HSE06@PBE predicts that SnTe [P63/mmc] has a calculated smallest valence-to-conduction band gap at the same k-point of 0.700 eV. When SnTe (Fm-3m) is measured, the band gap is 0.3 eV (0 K). DFT (PBEsol) gives In2PSb [R3m] a unit cell dimension a of 4.379 Å, a c-axis length of 21.58 Å, a density ρ of 5.316 g cm⁻³, a mean distance to the closest neighbouring atom of 2.619 Å, a shortest bond length from P to its first coordination sphere of 2.545 Å and a largest P–ligand distance in the first coordination shell of 2.634 Å. DFT-LDA predicts that ilmenite-type magnesium metastannate (at a pressure of 2.5 GPa) has a mh* (harmonic average over directions) of 1.906 m_e. DFT-LDA predicts that SnWO5 [I4mm] (at 6 GPa) has a mean atomic volume of 17.5 Å^3/atom. PET-MAD-S 1.6+D3(BJ) (machine-learned potential) predicts that titanium orthosilicate [Cmmm] ((001) biaxial strain, ε = +0.75%) has a strain energy per atom of 1.450 meV per atom and an average in-plane normal stress (+ tensile, − compressive) of 3.364 GPa. DFT (PBEsol) predicts that oxyvanite (trivanadium pentoxide) ((001) biaxial strain, ε = -2%) (remark: doubtful) has a strain energy per atom of 6.760 meV per atom. PET-OMat-S (machine-learned potential) predicts that WGe2O6 [C222] has a mean atomic volume of 20.5 Å^3/atom. PBE+D3(BJ) gives AlBN2 [P-6m2] an average high-frequency dielectric constant of 4.445. SCAN gives α-cristobalite aluminium orthophosphate a calculated band gap of 6.23 eV. In experiments on AlPO4 (phase not stated), the optical gap is 8.1 eV. PET-OMAD-S (machine-learned potential) predicts that ordered Ba0.5Sr0.5HfO3 [I-42m] ((110) biaxial strain, ε = +2%) has a strain energy per atom of 11.90 meV per atom and an average in-plane normal stress (+ tensile, − compressive) of 6.605 GPa. PBE+D3(BJ) gives K2PbSnO3 (potassium lead tin oxide) [C2] ((001) biaxial strain, ε = +2%) a mean atomic volume of 21.9 Å^3/atom. DFT (PBEsol) gives rutile germanium(IV) oxide (at a pressure of 10 GPa) a low-frequency dielectric constant of 12.6. When GeO2 (P42/mnm) at ambient pressure is measured, the static permittivity is 14.5 (single crystal, in the basal plane, infrared reflectance). HSE06@PBE gives ZnSn3O4 [P4mm] (at 6 GPa) a calculated smallest valence-to-conduction band gap at the same k-point of 2.240 eV. DFT (PBEsol) gives Fe3Co2Mn intermetallic [P-3m1] a net magnetization of 2.07 Bohr magnetons per atom. PBE+D3(BJ) gives Mo4SSeTe6 [Pm] (+1% uniaxial strain along [010], other dimensions held) a mh* (harmonic average over directions) of 1.248 m_e, a strain energy per atom of 0.943 meV per atom and a uniaxial stress (tension positive) of 1.446 GPa. PET-MAD-S 1.6 (machine-learned potential) predicts that ZrVSi2 (zirconium vanadium silicide) [R-3m] (remark: doubtful: it relaxed to a cell whose proportions differ from the given one's by over 8%) has a heat of formation of -0.39 eV per atom. r2SCAN+D3(BJ) predicts that NbW3S4Se4 [Pm] (+1.5% uniaxial strain along [010]) has a unit cell dimension a of 5.644 Å, a lattice constant b of 3.325 Å, a c-axis length of 12.63 Å, a density ρ of 7.627 g cm⁻³, a mean distance to the closest neighbouring atom of 2.449 Å and a shortest bond length from Nb to its first coordination sphere of 2.438 Å. PET-OMAD-S (machine-learned potential) predicts that Ti [P6/mmm] has a mean atomic volume of 16.5 Å^3/atom. Measurements on Ti (P63/mmc) find a volume of 17.66 Å³/atom (diffraction). DFT (r2SCAN) gives fluorite-type Al2Cu (at a pressure of 10 GPa) a mean atomic volume of 14.5 Å^3/atom. When Al2Cu (I4/mcm) at ambient pressure is measured, the volume is 14.96 Å³/atom (diffraction). DFT (r2SCAN) gives zirconium disulphide [Pca21] a density ρ of 4.250 g cm⁻³, a mean distance to the closest neighbouring atom of 2.540 Å, a unit cell dimension a of 6.431 Å, a lattice constant b of 6.107 Å, a c-axis length of 6.181 Å and an average distance from the Zr site to its 7 nearest neighbors of 2.633 Å. In the lab, ZrS2 (P-3m1) shows a density of 3.81 g/cm³. DFT-LDA predicts that Ti5CN4 [C2/m] ([001]–[010] shear strain: +0.75%) has a density of states within about 0.2 eV of the Fermi energy of 0.334 states/eV per atom, a strain energy per atom of 0.391 meV per atom and a shear stress of 1.822 GPa. DFT (PBE) predicts that Na3ScF2Cl4 [I4/mmm] (remark: doubtful) has an effective mass of electrons of 2.66 m_e. DFT (r2SCAN) predicts that Mn3PtNi2Sb3 (manganese platinum nickel antimonide) [P3m1] (remark: doubtful: it includes the strain energy of another functional's geometry) has a heat of formation of -0.45 eV per atom. vdW-DF gives orthorhombic BaF2 [Pnma] a lowest ω_opt(Γ) (< 0 if imaginary) of 44.04 cm⁻¹.